Calculated properties

## Ba3Ti3O6(BO3)2 in P-62m
r²SCAN with independent particles and HSE06's gap, at long wavelengths results
long-wave birefringence by independent particles: 0.130
long-wave refractive index by independent particles: 2.05

## ZnP5S3 in P-1
r²SCAN+rVV10 with independent particles and HSE06's gap, at long wavelengths results
long-wave birefringence by independent particles: 0.609
long-wave refractive index by independent particles: 2.75

## thallium barium sulfide Tl2BaS2 in R-3m
r²SCAN+rVV10 with independent particles and r²SCAN+rVV10's gap, at long wavelengths results
long-wave birefringence by independent particles: 0.028
long-wave refractive index by independent particles: 2.74

## Sn2SeI2 in R-3m
r²SCAN+rVV10 with independent particles and r²SCAN+rVV10's gap, at long wavelengths results
long-wave birefringence by independent particles: 0.172
long-wave refractive index by independent particles: 3.46

## InBO2 in P63/m
r²SCAN with independent particles and HSE06's gap, at long wavelengths results
long-wave birefringence by independent particles: 0.573
long-wave refractive index by independent particles: 1.95

## cadmium titanium sulfide CdTiS3 in I-42d
r²SCAN with independent particles and HSE06's gap, at long wavelengths results
long-wave birefringence by independent particles: 0.023
long-wave refractive index by independent particles: 2.45

## silicon carbide in R-3m
r²SCAN+rVV10 with independent particles and HSE06's gap, at long wavelengths results
long-wave birefringence by independent particles: 0.270
long-wave refractive index by independent particles: 2.64
experiment: SiC (6-layer polytype, P63mc): size of the birefringence = 0.043 (at 589 nm, Thibault's sodium-light value); SiC (moissanite, P63mc): refractive index = 2.69 (single crystal)

## Ca2AgPCl2 in P6_3/mmc
r²SCAN+rVV10 with independent particles and HSE06's gap, at long wavelengths results
long-wave birefringence by independent particles: 0.392
long-wave refractive index by independent particles: 2.38